DFT results

## Si3As2Se3 (P-1, #2)
r2SCAN+rVV10 results
density: 3.90 g/cm³
energy above competing phases: 42 meV/atom
cohesive energy: 3.88 eV/atom

## FeIn2Se3S (P1, #1)
r2SCAN+rVV10 results
formation energy: -0.6 eV/atom

## HfSi2N4 (P21/c, #14)
r2SCAN+rVV10 results
volume: 11 Å³/atom

## PI3 (P63)
r2SCAN results
magnetic moment: 0.0 μB/atom

## Fe16Al4Ge3O32 (P1, #1)
r2SCAN results
formation energy: -1.9 eV/atom

## ZnTe (R3m)
HSE06+D3 results
volume: 28 Å³/atom
measured: ZnTe (F-43m): volume 28.22 Å³/atom (diffraction)

## BaCr2Te4 (P-1, #2)
r2SCAN results
formation energy: -0.9 eV/atom

## Mn2Co4B3 (Pmma, #51), double counting: fixed, bands: r2scan, kelvin: 600
r2SCAN+DMFT at 600 K with a fixed double counting, paramagnetic results
paramagnet's gap by DMFT: 0.0 eV
instantaneous local moment by DMFT: 2.63 μB

## (1 0 1)-oriented KLiLa5MoTc4O18 surface (Pc, #7)
r2SCAN results
remark: may be polar
surface energy: 1.3 J/m2

## Cd3CoFeCr7S16 (P63mc, #186)
r2SCAN results
shear modulus: 36 GPa
Young's modulus: 94 GPa

## SrCuSb2O5 (P-31m, #162)
r2SCAN results
formation energy: -1.7 eV/atom

## Gd3Nb4O3 (Pm, #6)
r2SCAN results
density: 8.25 g/cm³
energy above competing phases: 93 meV/atom
cohesive energy: 6.40 eV/atom
states at Fermi level: 0.58 per eV per atom

## Sc2RhIr11Sn2B2 (Pmm2)
r2SCAN results
volume: 14 Å³/atom

## YMn2Fe2Al8 (Fmmm, #69), double counting: fixed, bands: pbesol, kelvin: 600
PBEsol+DMFT at 600 K with a fixed double counting results
magnetic ions' share of the states at the poorer edge of the gap by DMFT, taken as 0 if there is no gap or a wide band sets it: 0.00 %

## La2Pu3 (I4/mmm, #139)
r2SCAN+rVV10 results
magnetic moment: 1.1 μB/atom

## Ir4B (Pm, #6)
r2SCAN results
density: 19.67 g/cm³
energy above competing phases: 213 meV/atom
cohesive energy: 6.85 eV/atom
states at Fermi level: 1.01 per eV per atom